{"compound": "Ni2Ag3Cu2Ga", "space_group": "Pmmm", "method": "GGA-PBE", "d_max from Cu to its first coordination shell [Å]": 2.785}
{"compound": "HfTi4V2N7", "space_group": "R3m", "method": "SevenNet-l3i5 (machine-learned potential)", "K0 [GPa]": 319}
{"compound": "InAlN2", "space_group": "P3m1", "system": "-1% uniaxial strain along [0001]", "method": "GGA-PBEsol", "remark": "doubtful", "static εr": 10.8}
{"compound": "Ga3AlP4", "space_group": "Cm", "method": "r2SCAN+D3(BJ)", "remark": "doubtful: it includes the strain energy of another functional's geometry", "heat of formation [eV/atom]": -0.55}
{"compound": "MoMnO4", "space_group": "Cmmm", "system": "at 5 GPa", "method": "GGA-PBEsol", "net spin moment [Bohr magnetons per atom]": 0.39}
{"compound": "V2O2Se", "space_group": "I4/mmm", "method": "r²SCAN", "remark": "doubtful: it includes the strain energy of another functional's geometry", "heat of formation [eV/atom]": -1.89}
{"compound": "GaP", "space_group": "R-3m", "method": "GFN1-xTB (tight binding)", "K0 [GPa]": 60, "expt.": "GaP (zincblende, F-43m): bulk modulus 88.7 GPa"}
{"compound": "HfMoC2", "space_group": "P4/mmm", "system": "on the lattice of TaMoC2", "method": "GGA-PBEsol", "electronic DOS in a window of about ±0.2 eV centered on the Fermi energy [states/eV per atom]": 0.375, "mean Fermi velocity ⟨vF⟩ [10⁵ m/s]": 6.982}
{"compound": "HfZrSe4", "space_group": "P4/mmm", "method": "RPBE", "remark": "doubtful", "electronic DOS in a window of about ±0.2 eV centered on the Fermi energy [states/eV per atom]": 0.305}
{"compound": "Al4Te2SeS", "space_group": "P3m1", "method": "PBE+D3(BJ)", "elastic stiffness constant C13 [GPa]": 11.57, "elastic stiffness constant C33 [GPa]": 33.43, "elastic stiffness constant C44 [GPa]": 9.38, "Poisson's ratio νH in the Hill approximation": 0.250}
{"compound": "InGaSSe", "system": "two-dimensional structure, -1% biaxial strain in its plane", "method": "GGA-PBEsol", "electron affinity χ [eV]": 4.13}
{"compound": "Bi2BrICl4", "system": "two-dimensional structure, +0.5% biaxial strain in its plane", "method": "GGA-PBEsol", "theoretical direct band gap [eV]": 3.102}
{"compound": "PbGe2SnTe5", "space_group": "P3m1", "system": "P3m1 order with 20% unlike pairs", "method": "vdW-DF-cx", "electronic DOS in a window of about ±0.4 eV centered on the Fermi energy [states/eV per atom]": 0.494}
{"compound": "Sr2TiRuO6", "space_group": "P4/mmm", "system": "at 4 GPa", "method": "GGA-PBE", "remark": "doubtful", "net spin moment [Bohr magnetons per atom]": 0.07}
{"compound": "HfMoN2", "space_group": "P-3m1", "method": "r²SCAN", "remark": "doubtful", "mean Fermi velocity ⟨vF⟩ [10⁵ m/s]": 3.637}
{"compound": "ScAlN2", "space_group": "P-4m2", "method": "GGA-PBE", "volume [Å³ per atom]": 12.6}
{"compound": "Mg3SSeTe", "space_group": "Imm2", "method": "GGA-PBEsol", "K0 [GPa]": 46}
{"compound": "Ruddlesden-Popper Sr2ZrO4", "space_group": "I4/mmm", "method": "r²SCAN", "volume [Å³ per atom]": 15.5}
{"compound": "Zn2ZrSiO6", "space_group": "R3", "method": "MACE-MPA-0 (machine-learned potential)", "elastic stiffness constant C44 [GPa]": 89.71}
{"compound": "In6PAs3Sb2", "space_group": "P3m1", "system": "+1.2% biaxial strain in the (0001) plane", "method": "r²SCAN", "electronic DOS in a window of about ±0.4 eV centered on the Fermi energy [states/eV per atom]": 0.426, "elastic strain energy [meV atom⁻¹]": 2.184, "average in-plane stress (tensile positive) [GPa]": 1.112}
{"compound": "Ti10CuSn6", "space_group": "P-31m", "system": "+3% shear strain between [1-100] and [11-20]", "method": "LDA", "electronic DOS in a window of about ±0.4 eV centered on the Fermi energy [states/eV per atom]": 0.972}
{"compound": "Cs2CdPbBr6", "space_group": "Fm-3m", "system": "-2% biaxial strain in the (001) plane", "method": "LAK", "directional harmonic mean hole mass ⟨1/mh*⟩⁻¹ [mₑ]": 0.499}
{"compound": "In4TeSe2S", "system": "two-dimensional structure", "method": "PBE+D4", "remark": "doubtful", "electron affinity χ [eV]": 4.23}
{"compound": "Pb3SnS2Se2", "space_group": "Pmmm", "system": "-1% uniaxial strain along [100]", "method": "HSEsol", "theoretical direct band gap [eV]": 0.215}
{"compound": "Ag2CuIn", "space_group": "P3m1", "system": "at 6 GPa", "method": "LDA", "electronic DOS in a window of about ±0.4 eV centered on the Fermi energy [states/eV per atom]": 0.296}
{"compound": "AlB5As6", "space_group": "Pm", "system": "+3% biaxial strain in the (100) plane", "method": "GFN1-xTB (tight binding)", "volume [Å³ per atom]": 15.1}
{"compound": "SnZnO2", "space_group": "P21/m", "method": "r2SCAN+rVV10", "theoretical E_gap [eV]": 1.04}
{"compound": "Ga4Sb3P", "space_group": "P-43m", "system": "+1% biaxial strain in the (001) plane, other dimensions held", "method": "PET-OMat-S (machine-learned potential)", "elastic strain energy [meV atom⁻¹]": 1.960, "average in-plane stress (tensile positive) [GPa]": 1.092}
{"compound": "BaNiSe2", "space_group": "R-3m", "system": "-1% biaxial strain in the (0001) plane", "method": "optB88-vdW", "largest on-site spin moment [μ_B]": 1.173}
{"compound": "KLiNb2O6", "space_group": "R3", "method": "GGA-PBE", "volume [Å³ per atom]": 12.9}
{"compound": "3C-AlN", "system": "+2% biaxial strain in the (111) plane, other dimensions held", "method": "vdW-DF-C09", "remark": "without LO-TO splitting", "maximum zone-center phonon frequency (no LO-TO splitting) [cm-1]": 624, "expt.": "AlN (F-43m): highest zone-centre phonon 646 cm⁻¹ (film, infrared spectroscopic ellipsometry)"}
{"compound": "HfSn2PtSe8", "space_group": "C2/m", "method": "r²SCAN", "heat of formation [eV/atom]": -0.67}